Computed values

With HSEsol, we obtain for Fe3PtNi2 [Pmma] a net magnetization of 1.85 μ_B/atom. Measurements on FeB (Pnma) find a saturation moment per atom of 0.56 μB (extrapolated to 0 K). Calculations on FeB [Pnma] (spins up-up-down-down) with LDA yield a net magnetization of 0.00 μ_B/atom. When MnFeCoNi (fcc, Fm-3m) is measured, the saturation moment per atom is 0.19 μB (as-cast, not at 0 K). Calculations on MnFeCoNi [I-4m2] with PBEsol yield a net magnetization of 0.99 μ_B/atom. With HSE06, we obtain for L12 CrPd3 [Pm-3m] (biaxial ε∥ = +1.6%, (001) plane) a net magnetization of 0.10 μ_B/atom. In the lab, Mn2CoGe (F-43m) at ambient pressure shows a saturation moment per atom of 0.7475 μB (polycrystal, 5 K, SQUID). With r²SCAN, we obtain for Mn2CoGe [F-43m] (at 12 GPa) (remark: doubtful) a net magnetization of 0.75 μ_B/atom. With r²SCAN, we obtain for TiAlO3 [Pnma] (under biaxial strain of +4.5% in the (001) plane, other dimensions fixed) a net magnetization of 0.20 μ_B/atom. With r2SCAN+rVV10, we obtain for Mn7Ga2O6 [C2/m] a net magnetization of 1.86 μ_B/atom. Calculations on Co4NiPt4Cu [Cm] (at a pressure of 1.5 GPa) with HSE06 yield a net magnetization of 1.02 μ_B/atom.